formula & symmetry & case & functional & remark & result & experiment \\
\hline
Nb1 O5 V1(010) surface & Cm & d_slab = 7.4 Å & r2SCAN+D3(BJ)-ATM & - & electron affinity χ 5.0 eV & - \\
Au1 Cd1(11-20) surface & R-3m & d_slab = 6.0 Å & optB88-vdW & - & vacuum work function 4.4 eV & - \\
Ir & - & (111) film, about 11 Å thick, with Rh for the outermost Ir & PBEsol & - & vacuum work function 5.3 eV & - \\
Co1 Fe3 Ni2 & C2/m & - & SevenNet-0 (machine-learned potential) & - & K_0 138 GPa & - \\
Bi1 K4 O12 Sb2 Ta1 & I4/mmm & - & SevenNet-l3i5 (machine-learned potential) & - & K_0 119 GPa & - \\
Br3 Ru1 & P6₃/mcm & sulfur substituting for bromine (SBr), 1 out of 18 & PBE+D3(BJ) & - & cell parameter a 6.381 angstrom; lattice parameter c 5.832 angstrom; avg. dopant–NN distance (2 neighbors) 2.205 angstrom; relative change in volume per atom -0.928 % & - \\
corundum-type In₂O₃ & R-3c & - & LDA (VWN) & - & theoretical bandgap energy 1.1 eV & band gap = 3.0 eV (corundum type, approximate) \\
ordered Sb₂Se₁.₅Te₁.₅(010) surface & C2/m & d_slab = 6.2 Å & WC & doubtful: the cell's symmetry or starting geometry may have kept it from a lower structure & E_vac − E_VBM 4.6 eV & - \\
In1 P1 & - & - & GFN1-xTB (tight binding) & - & V/N 27 Å³/atom & volume = 25.41 Å³/atom (diffraction) \\
Hf1 N8 Si2 Zr3 & Pm & - & PBE & - & average distance between Zr and its 4 nearest neighbours 2.072 angstrom & - \\
Mg1 S1 Se1 Zn1(11-20) surface & P3m1 & d_slab = 6.0 Å & revPBE+D3(BJ) & - & theoretical bandgap energy 2.8 eV & - \\
ordered Sc₀.₅In₀.₅N & P4/mmm & - & HSE06 & - & theoretical bandgap energy 1.8 eV & - \\
Ge2 Se3 Sn2 Te1 & Pm & - & PET-MAD-S 1.6 (machine-learned potential) & doubtful: it includes the strain energy of another functional's geometry & formation energy per atom -0.3 eV per atom & - \\
Sc3NTe3 & P-62m & - & PBEsol & - & mean density of states in a window of roughly ±0.4 eV centred on E_F 0.168 states/eV per atom & - \\
Rh2Ni3Al10 & P4/mmm & neutral Ni-on-Al antisite (next to 6 Al and 4 Ni), 30-atom cell, from the pure elements & SevenNet-l3i5 (machine-learned potential) & - & defect formation energy 0.3 eV & - \\
chernovite-(Y) (YAsO₄) & - & (110) slab, d_slab = 5.0 Å & MS2 & - & theoretical bandgap energy 4.0 eV & - \\
ordered Sn₀.₅Ge₀.₅O₂ & I-4m2 & - & AM05 & doubtful: it includes the strain energy of another functional's geometry & formation energy per atom -1.4 eV per atom & - \\
Au1 La1 & Cmcm & silver substituting for gold (AgAu), 1-in-12 doping, with -0.5% equibiaxial strain parallel to (001) & vdW-DF & - & mean density of states in a window of roughly ±0.4 eV centred on E_F 0.846 states/eV per atom & - \\
CuPt-ordered GaP₀.₅As₀.₅(11-20) surface & - & d_slab = 7.8 Å & PBE & - & electron affinity χ 4.0 eV & - \\
pyrargyrite Ag₃SbS₃ & - & tin substituting for antimony (SnSb), 1 out of 6 & PBEsol & doubtful & total magnetization of the cell 0.004 Bohr magnetons; largest local spin magnetic moment μ_spin 0.000 Bohr magnetons & - \\
ordered Ga₀.₅In₀.₅N & P3m1 & oxygen substituting for nitrogen (ON) (next to 1 Ga and 3 In), O doping level: 12.5% & PBEsol & - & cell parameter a 3.346 angstrom; lattice parameter c 5.578 angstrom; avg. dopant–NN distance (4 neighbors) 2.113 angstrom; relative change in volume per atom 0.924 % & - \\
ordered Hf₀.₂Ti₀.₈N & R-3m & neutral titanium-on-hafnium antisite defect (TiHf), 40-atom supercell, elemental reference states & r2SCAN+SOC & doubtful: it includes the strain energy of another functional's geometry & defect formation energy -0.3 eV & - \\
Ba2MnCoO6 & P-3m1 & - & LAK & - & mean density of states in a window of roughly ±0.4 eV centred on E_F 0.362 states/eV per atom; degree of spin polarisation around E_F -77.72 %; largest local spin magnetic moment μ_spin 2.761 Bohr magnetons & - \\
Nb1 Pd1 Y1 & I4mm & - & LDA & - & mean density of states in a window of roughly ±0.2 eV centred on E_F 0.901 states/eV per atom; average electron speed at the Fermi level 2.589 10⁵ m/s & - \\